Computed values

GGA-PBEsol predicts that Sc<sub>7</sub>YN<sub>8</sub> in #12 has a unit cell dimension a of 20.95 Å, a lattice parameter b of 3.195 Å, a c-axis length of 5.536 Å and a conventional-cell β of 95.04 degrees.

GGA-PBEsol predicts that SnPb<sub>4</sub>SeTe<sub>4</sub> in #160 has a unit cell dimension a of 4.485 Å, a c-axis length of 54.94 Å, a ρ of 8.000 g/cm3, a ⟨d<sub>NN</sub>⟩ of 3.152 Å and a minimum nearest-neighbour distance of 3.014 Å.

r²SCAN predicts that HgCdSTe in R3m has a unit cell dimension a of 4.408 Å, a c-axis length of 21.65 Å, a ρ of 6.464 g/cm3, a ⟨d<sub>NN</sub>⟩ of 2.638 Å and a minimum nearest-neighbour distance of 2.568 Å.

r²SCAN predicts that Sb substituting for Sn (site 3 of 4) in Pd4AuAgSn4 in Pm (12.5% Sb) has a unit cell dimension a of 5.661 Å, a lattice parameter b of 4.487 Å, a c-axis length of 7.732 Å, an average nearest-neighbor distance at the 8-coordinate dopant site of 2.920 Å and an atomic volume change ΔΩ/Ω<sub>0</sub> of 0.495 %.

GGA-PBEsol predicts that ZrTa2Ga9 in C2/m has a unit cell dimension a of 13.91 Å, a lattice parameter b of 5.389 Å, a c-axis length of 5.154 Å, a ρ of 9.373 g/cm3, a ⟨d<sub>NN</sub>⟩ of 2.682 Å and a conventional-cell β of 97.72 degrees.

GGA-PBEsol predicts that V<sub>4</sub>AgLuO<sub>12</sub> in #2 has a unit cell dimension a of 5.565 Å, a lattice parameter b of 7.095 Å and a c-axis length of 7.154 Å.

GGA-PBE predicts that Sn<sub>2</sub>NaAs<sub>2</sub> in #166 has a unit cell dimension a of 4.068 Å, a c-axis length of 28.05 Å, a ρ of 5.084 g/cm3, a ⟨d<sub>NN</sub>⟩ of 2.801 Å and a minimum nearest-neighbour distance of 2.721 Å. In the lab, it shows a = 4.004, c = 27.594 Å (trigonal layered, SnAs bilayers, hexagonal setting, powder XRD).

GGA-PBEsol predicts that In on the Pb site in CdPbSe<sub>2</sub> in #166 (1/7 substitution) has a unit cell dimension a of 4.141 Å, a c-axis length of 20.18 Å, an average nearest-neighbor distance at the 6-coordinate dopant site of 2.954 Å and an atomic volume change ΔΩ/Ω<sub>0</sub> of -1.062 %.

GGA-PBEsol gives Ag<sub>2</sub>BaO<sub>2</sub> in #141 a unit cell dimension a of 5.816 Å, a c-axis length of 10.74 Å, a ρ of 7.036 g/cm3, a ⟨d<sub>NN</sub>⟩ of 2.160 Å and an average distance d<sub>avg</sub> from Ba to the 6 nearest atoms of 2.799 Å.

GGA-PBEsol gives Mg on the Ga site in GaIn<sub>2</sub>P<sub>3</sub> in #119 (-1% biaxial strain in the (001) plane (indexed on the ordered cell), 1 in 5) a unit cell dimension a of 4.005 Å, a c-axis length of 17.54 Å, an average nearest-neighbor distance at the 4-coordinate dopant site of 2.512 Å and an atomic volume change ΔΩ/Ω<sub>0</sub> of 0.530 %.

r²SCAN+D3(BJ) gives P on the S site (site 1 of 2) in In<sub>2</sub>SeS in #160 (1/8 substitution) a unit cell dimension a of 3.978 Å, a c-axis length of 48.70 Å, an average nearest-neighbor distance at the 3-coordinate dopant site of 2.505 Å and an atomic volume change ΔΩ/Ω<sub>0</sub> of -0.449 %.

r²SCAN gives Bi on the Nb site (site 2 of 2) in Nb<sub>3</sub>TaN<sub>4</sub> in #44 (doped with 16.7% bismuth) a unit cell dimension a of 3.018 Å, a lattice parameter b of 11.36 Å, a c-axis length of 5.250 Å, an average nearest-neighbor distance at the 6-coordinate dopant site of 2.430 Å and an atomic volume change ΔΩ/Ω<sub>0</sub> of 5.656 %.

GGA-PBE gives Sc on the Ti site in h-Al<sub>2</sub>Ti (1/12 substitution) a unit cell dimension a of 3.953 Å, a lattice parameter b of 12.20 Å, a c-axis length of 4.014 Å, an average nearest-neighbor distance at the 12-coordinate dopant site of 2.880 Å and an atomic volume change ΔΩ/Ω<sub>0</sub> of 1.090 %.

LDA predicts that PdMnGe in #189 has a unit cell dimension a of 6.942 Å, a ρ of 9.438 g/cm3, a ⟨d<sub>NN</sub>⟩ of 2.518 Å and an average distance d<sub>avg</sub> from Ge to the 9 nearest atoms of 2.569 Å. In experiments on it, a = 6.639, c = 3.577 Å (diffraction).

GGA-PBE gives Cr on the Nb site in Co<sub>4</sub>NbTi in #216 (1/4 substitution) a unit cell dimension a of 6.655 Å, an average nearest-neighbor distance at the 16-coordinate dopant site of 2.763 Å and an atomic volume change ΔΩ/Ω<sub>0</sub> of -1.193 %.

GGA-PBEsol gives O on the N site in Ge<sub>3</sub>N<sub>4</sub> in #220 (doped with 6.25% oxygen) a unit cell dimension a of 6.848 Å, an average nearest-neighbor distance at the 3-coordinate dopant site of 1.932 Å and an atomic volume change ΔΩ/Ω<sub>0</sub> of 1.790 %.

rVV10 predicts that GeBiSbS4 in R3m has a unit cell dimension a of 3.972 Å and a c-axis length of 38.16 Å.

GGA-PBEsol gives ZnCd<sub>2</sub>Te<sub>3</sub> in #44 a unit cell dimension a of 4.478 Å, a lattice parameter b of 13.46 Å, a c-axis length of 6.367 Å, a ρ of 5.823 g/cm3, a ⟨d<sub>NN</sub>⟩ of 2.691 Å and a minimum nearest-neighbour distance of 2.628 Å.

r²SCAN predicts that Te substituting for Br in wurtzite AgBr in P63mc (1 in 24) has a unit cell dimension a of 4.427 Å, a c-axis length of 7.173 Å, an average nearest-neighbor distance at the 4-coordinate dopant site of 2.674 Å and an atomic volume change ΔΩ/Ω<sub>0</sub> of -0.066 %.

GGA-PBEsol predicts that Sb<sub>4</sub>SeTe<sub>5</sub> in #8 has a unit cell dimension a of 19.94 Å, a lattice parameter b of 4.229 Å, a c-axis length of 7.326 Å, a ρ of 6.521 g/cm3, a ⟨d<sub>NN</sub>⟩ of 2.961 Å and a conventional-cell β of 97.07 degrees.

GGA-PBEsol predicts that Al on the Cd site (site 3 of 4) in Cd<sub>4</sub>SeTe<sub>3</sub> in #160 (1/16 substitution) has a unit cell dimension a of 4.527 Å, a c-axis length of 44.06 Å, an average nearest-neighbor distance at the 4-coordinate dopant site of 2.560 Å and an atomic volume change ΔΩ/Ω<sub>0</sub> of -0.267 %.

PBE+D3(BJ) gives Cl on the S site (site 5 of 5) in Mo<sub>4</sub>S<sub>5</sub>Se<sub>3</sub> in #6 (doped with 20% chlorine) a unit cell dimension a of 5.516 Å, a lattice parameter b of 3.193 Å, a c-axis length of 12.47 Å, an average nearest-neighbor distance at the 3-coordinate dopant site of 2.528 Å and an atomic volume change ΔΩ/Ω<sub>0</sub> of 0.687 %.

GGA-PBE gives Mn on the Co site in CoFe<sub>4</sub> in #166 (doped with 14.3% manganese) a unit cell dimension a of 4.022 Å, a c-axis length of 12.32 Å, an average nearest-neighbor distance at the 8-coordinate dopant site of 2.448 Å and an atomic volume change ΔΩ/Ω<sub>0</sub> of -0.520 %.

r²SCAN predicts that chalcopyrite CdGeAs<sub>2</sub> in #122 has a unit cell dimension a of 5.981 Å and a c-axis length of 11.30 Å. When it is measured, a = 5.942 Å (chalcopyrite, X-ray diffraction).

GGA-PBE predicts that Pt on the Co site in C15 Co<sub>2</sub>Ta in #227 (1/16 substitution) has a unit cell dimension a of 6.764 Å, an average nearest-neighbor distance at the 6-coordinate dopant site of 2.475 Å and an atomic volume change ΔΩ/Ω<sub>0</sub> of 2.087 %.

GGA-PBEsol predicts that ZnS in R3m (under -1% of biaxial strain in the (111) plane) has a unit cell dimension a of 3.748 Å and a c-axis length of 9.337 Å. In the lab, unstrained ZnS (matraite (3R), R3m) shows a = 3.8, c = 9.4 Å (natural mineral, about 5 wt% Fe).

r²SCAN gives TiIrSi2 in Pmc21 a unit cell dimension a of 3.835 Å, a lattice parameter b of 4.639 Å, a c-axis length of 6.358 Å, a ρ of 8.697 g/cm3, a ⟨d<sub>NN</sub>⟩ of 2.393 Å and a minimum nearest-neighbour distance of 2.385 Å.

GGA-PBE predicts that a sheet of PbO (remark: doubtful) has a unit cell dimension a of 4.063 Å.

GGA-PBE gives cadmium thiogallate (Ga<sub>2</sub>CdS<sub>4</sub>) a unit cell dimension a of 5.642 Å and a c-axis length of 10.43 Å. Measurements on Ga2CdS4 (I-4) find a = 5.577, c = 10.08 Å (thiogallate).

GGA-PBEsol predicts that Ni substituting for Co (site 2 of 3) in CoFe in P3m1 (16.7% Ni) has a unit cell dimension a of 2.458 Å, a c-axis length of 12.16 Å, an average nearest-neighbor distance at the 12-coordinate dopant site of 2.463 Å and an atomic volume change ΔΩ/Ω<sub>0</sub> of 0.297 %.

PBE+D3(BJ) gives Ga<sub>2</sub>In<sub>2</sub>SSe<sub>3</sub> in #156 a unit cell dimension a of 3.848 Å, a c-axis length of 16.30 Å, a ρ of 5.071 g/cm3, a ⟨d<sub>NN</sub>⟩ of 2.541 Å and an average distance d<sub>avg</sub> from Ga to the 4 nearest atoms of 2.503 Å.

PBE+D3(BJ) predicts that Bi on the Te site (6-fold site) in Bi2Te3-type In<sub>2</sub>Te<sub>3</sub> (doped with 8.33% bismuth) has a unit cell dimension a of 4.301 Å, a c-axis length of 28.05 Å, an average nearest-neighbor distance at the 6-coordinate dopant site of 3.133 Å and an atomic volume change ΔΩ/Ω<sub>0</sub> of -0.103 %.